At the PBE+U level, Gd3Rh5B2 (gadolinium rhodium boride) (P4/mbm) shows a calculated gap between filled and empty bands at the mesh's k-points, which can be wider than the band gap (0 if under 0.1 eV) of 0.00 eV. At the PBEsol level, Pb4 S3 Se1 (R-3m) shows a volume of 26.2 Å³/atom. According to rev-vdW-DF2, Ge1 Pd2 Si1 (Pmc21) ((001) biaxial strain, ε = +3%) has a density of states within about 0.2 eV of the Fermi level of 0.284 states/eV per atom. When Co3S4 (Fd-3m) is measured, the formation enthalpy is -359.2 kJ/mol, or -0.5318 eV/atom (298 K). At the PET-OMat-S (machine-learned potential) level, Co3S4 (Fd-3m) shows a formation energy of -0.45 eV/atom. According to optB88-vdW, Pb2AuTaO6 (lead gold tantalum oxide) (Fm-3m) has a density of states within about 0.2 eV of the Fermi level of 0.264 states/eV per atom. At the PET-OMat-S (machine-learned potential) level, CoNiTe2 (cobalt nickel telluride) (R-3m) shows a shear modulus (Hill average) of 18.67 GPa, a Young's modulus (Hill average) of 52.22 GPa, an elastic constant C11 of 112.7 GPa, an elastic constant C12 of 60.48 GPa, an elastic constant C13 of 83.87 GPa and an elastic constant C33 of 92.83 GPa. According to HSE06@PBE, Ge3 N8 Si3 (Pm) ((001) biaxial strain, ε = -0.75%) has a calculated band gap of 4.99 eV. According to PBE, Ge1 Ni4 Si3 (Pm) ((010) biaxial strain, ε = +1.2%) has a density of states within about 0.2 eV of the Fermi level of 0.318 states/eV per atom and a mean in-plane stress, positive in tension of 0.952 GPa. At the LDA+U level, Cu2SnHfO4 (copper tin hafnium oxide) (Cm) shows a density of states within about 0.2 eV of the Fermi level of 0.104 states/eV per atom. At the PBEsol level, As1 P5 Ta6 (P-62m) (ε_[0001] = +1%, uniaxial) shows a density of states within about 0.4 eV of the Fermi level of 0.325 states/eV per atom, an energy relative to the unstrained cell of 1.261 meV/atom and a uniaxial stress, positive in tension of 2.824 GPa. According to GW (G0W0 from PBE), AlB2N3 (Cm) (+2% uniaxial strain along [001]) has a calculated band gap of 4.27 eV. At the r2SCAN level, Zn3InAlO6 (zinc indium aluminum oxide) (R3m) (ε_[0001] = -1%, uniaxial) shows an energy relative to the unstrained cell of 0.822 meV/atom and a uniaxial stress, positive in tension of -2.191 GPa. At the PBEsol level, CuWO3 (copper tungsten oxide) (Pm-3m) (lattice parameters set to LiWO3 values) (remark: without LO-TO splitting) shows a highest zone-center phonon frequency of 670 cm-1. At the PBEsol level, As1 Nb1 P1 Ta1 (Imm2) (ε_[100] = -1.5%, uniaxial) shows a volume of 16.2 Å³/atom. According to r2SCAN+D3(BJ), Mo2SSe2Te (P21/m) (+2.4% biaxial strain in the (001) plane) has a calculated band gap of 0.60 eV. At the PBE level, FePtPdNi intermetallic (Pmmm) ((010) biaxial strain, ε = +2.4%) shows a density of states within about 0.2 eV of the Fermi level of 0.887 states/eV per atom, a spin polarisation near the Fermi level of -55.32 %, a largest spin moment on one atom of 3.199 μB, an energy relative to the unstrained cell of 10.54 meV/atom and a mean in-plane stress, positive in tension of 4.942 GPa. At the PBEsol level, Y2ScInN4 (yttrium scandium indium nitride) (R3m) ((11-20) biaxial strain, ε = -2.4%) shows a mean electron effective mass of 0.35 m_e. When Se (P21/c) is measured, the volume is 30.28 Å³/atom (diffraction). According to r2SCAN+rVV10, selenium (Pmma) has a volume of 23.8 Å³/atom. Measurements on MgO (cubic, Fm-3m) at ambient pressure find a band gap of 7.5 eV. According to LDA, h-MgO (P63/mmc) (at 8 GPa) has a calculated band gap of 3.74 eV. According to PBEsol, LuFe6Ge3Si3 (P-6m2) (spins ferromagnetic) has a net magnetic moment of 0.51 μB/atom. According to MACE-MPA-0 (machine-learned potential), Ge1 O8 Ti1 Zr2 (Pmm2) has a formation energy of -2.83 eV/atom. In experiments on AlAs (zincblende, F-43m), the density is 3.76 g/cm³. At the PBE level, wurtzite aluminum arsenide shows a density of 3.594 g/cm³, a mean distance to the nearest neighbour of 2.480 Å, a lattice constant a of 4.045 Å, a lattice constant c of 6.648 Å and a mean distance from the Al site to its 4 nearest neighbours of 2.482 Å. According to revPBE, AuInGa4Se8 (gold indium gallium selenide) (F-43m) (remark: doubtful: it includes the strain energy of another functional's geometry) has a formation energy of -0.35 eV/atom. According to PBE, Mo2MnSi (molybdenum manganese silicide) (Fm-3m) (remark: not the ground state) has a density of states within about 0.2 eV of the Fermi level of 1.025 states/eV per atom, a mean Fermi velocity of 3.280 10⁵ m/s, a spin polarisation near the Fermi level of 38.91 % and a largest spin moment on one atom of 1.855 μB. At the PBE level, SrAl2SnO6 (strontium aluminum tin oxide) (R32) shows a mean electron effective mass of 0.25 m_e. When unstrained PdSn (Pnma) is measured, the volume is 18.74 Å³/atom (diffraction). At the PBEsol level, PdSn intermetallic (Pnma) ((100) biaxial strain, ε = -1%) shows a volume of 18.8 Å³/atom. According to PBE, Cu2AuAl intermetallic (Fm-3m) (at p = 2.5 GPa) has a volume of 13.9 Å³/atom. At the PBE0 level, V2Mo2O11 (R-3m) (-0.5% uniaxial strain along [0001]) shows a calculated band gap of 2.44 eV. At the LDA level, As3 Ga5 P2 (I-4m2) ((001) biaxial strain, ε = -2.4%) shows a lattice constant a of 3.815 Å, a lattice constant c of 28.17 Å, a density of 5.146 g/cm³, a mean distance to the nearest neighbour of 2.359 Å, a shortest distance from P to its first shell of neighbours of 2.336 Å and a longest distance from P to its first shell of neighbours of 2.336 Å. At the PET-OMat-S (machine-learned potential) level, monoclinic Cr3Te4 shows a volume of 24.9 Å³/atom. Experiment gives Pt3In (Pm-3m) a volume of 15.86 Å³/atom (diffraction). At the MACE-MPA-0 (machine-learned potential) level, L12 Pt3In shows a volume of 16.7 Å³/atom. According to PBEsol, Ga2 N1 P1 (Pm) ((100) biaxial strain, ε = -1%) has a volume of 15.2 Å³/atom.